First-principles data

compound; symmetry; system; theory; calculated min. direct gap [eV]; experiment
C2 Si1 Ti1; No. 156; biaxially strained by +2% in the (0001) plane; HSE; 2.291; -
Sb2WO6; Aea2; -; GGA-PBEsol; 1.161; Sb2WO6 (P-1): band gap 2.42 eV (nanostructure, UV-vis absorption edge of a suspension)
monoclinic AlNbO4; C2/m; +5.4% shear strain between [001] and [010]; GW (G0W0 from PBE); 5.990; -
As1 Ge1 Se1; -; two-dimensional structure, uniaxial strain εyy = +2%, y in-plane and ⊥ shortest lattice vector; GGA-PBE; 1.730; -
Al2 As3 Ga1; No. 156; -; GGA-PBE; 0.936; -
CaF2; Fm-3m; +2.4% biaxial strain in the (001) plane, other dimensions held; LDA; 6.911; unstrained CaF2 (Fm-3m): smallest direct gap 12.1 eV (far-UV reflectance)
half-Heusler TiPtSn; -; -; GGA-PBEsol; 1.527; -
ordered Hf0.5Zr0.5O2; No. 119; -; LDA; 4.131; -
titania; No. 154; under biaxial strain of +1.6% in the (0001) plane, other dimensions fixed; PBE0; 5.518; unstrained TiO2 (anatase, I41/amd): smallest direct gap 3.5 eV
O8 P4 Zr7; No. 2; -; HSE06@PBE; 1.640; -
ZnSiO3; Cm; +2% uniaxial strain along [001]; HSE06+D3(BJ); 2.885; -
iridarsenite (IrAs2); P21/c; -; r²SCAN+SOC; 1.135; -